First-principles data

Crystal  Space group  System  Theory  Remark  Volume per atom [Å3/atom]  expt.
CGe2O2  I-4m2  -  revPBE+D3(BJ)  -  12.0  -
SnCSi  C2/m  -  GGA-PBEsol  -  17.0  -
Co2FeSn3  Cmmm  under uniaxial strain of -1% in the [100] direction  PET-OMat-S (machine-learned potential)  -  17.5  -
As2GaIn4Sb3  Cm  -  GGA-PBEsol  -  30.7  -
NbO4Zr  P-4m2  -  r²SCAN  -  10.9  -
Ge3C  P3m1  -  PET-OMAD-S (machine-learned potential)  -  16.8  -
1T-molybdenum(IV) telluride  P-3m1  -  LDA  -  24.7  MoTe2 (P63/mmc): volume = 24.96 Å³/atom (diffraction)
MoSeS  P-3m1  -  PBE+D3(BJ)  -  18.5  -
K2NbO6Ta  Fm-3m  -  SevenNet-0 (machine-learned potential)  -  13.2  -
α-LiFeO2-type lithium indate  -  under uniaxial strain of -1% in the [001] direction  LDA  -  10.5  -
GaAl2As3  P3m1  -  GFN1-xTB (tight binding)  -  22.4  -
AlGaNSb  R3m  -  GGA-PBE  -  19.7  -
cubic gallium mononitride  -  -1.2% (110) biaxial strain  Tersoff (force field)  -  11.2  unstrained GaN (P63mc): volume = 11.52 Å³/atom (diffraction)
AgAsClIn  R3m  -  GGA-PBEsol  -  27.3  -
epsilon-Cu3Sn  Pmmn  +1.2% (001) biaxial strain  LDA  -  13.6  unstrained Cu3Sn (Pmmn): volume = 14.05 Å³/atom (diffraction)
GaIn2O6Sc  P-6m2  pressure: 6 GPa  GGA-PBE  -  12.2  -
KMoS2  P-1  -  GGA-PBE  -  20.0  -
BST 50/50  Fm-3m  +0.75% (111) biaxial strain  rigid-ion Morse (force field)  -  12.6  -
HgBrI  P-4m2  -  PET-MAD-S 1.6+D3(BJ) (machine-learned potential)  -  36.4  -
Ni2Zn2PAs  P4mm  -  SevenNet-l3i5 (machine-learned potential)  -  13.6  -
Al2GaN3  P3m1  P3m1 configuration, 33% heteroatomic pairs  LDA  -  10.6  -
wurtzite AlP  P63mc  -  r²SCAN  -  20.6  -
MgO2Zn  P3m1  pressure: 4 GPa  PET-OMAD-S (machine-learned potential)  -  11.5  -
B2InN2Sb  Cm  pressure: 9 GPa  PET-MAD-S 1.6 (machine-learned potential)  doubtful: it relaxed to a cell whose proportions differ from the given one's by over 8%  13.7  -
AlBa2NbO6  P4/mmm  -  MACE-MPA-0 (machine-learned potential)  -  13.4  -
AsO4P  Pnma  -1.6% (001) biaxial strain  r²SCAN+rVV10  -  12.3  unstrained AsO4P (Pnma): volume = 12.71 Å³/atom (diffraction)
CGe3Si3Sn  Pm  -  r²SCAN  -  19.8  -
CoFeNiPt  Pmmm  -  PET-OMat-S (machine-learned potential)  -  12.4  -
YTaO4  P-4m2  -  MACE-MPA-0 (machine-learned potential)  -  11.7  YTaO4 (P2/c): volume = 12.21 Å³/atom (diffraction)
BaPb2Sn3O9  P4/mmm  +3% biaxial strain in the (001) plane  MACE-MPA-0 (machine-learned potential)  -  14.8  -
β-cristobalite silicon(IV) oxide  Fd-3m  -  LDA  -  17.0  volume = 15.04 Å³/atom (diffraction)
FeK5Mn2O6  I-42d  -  PBE+U  -  19.2  -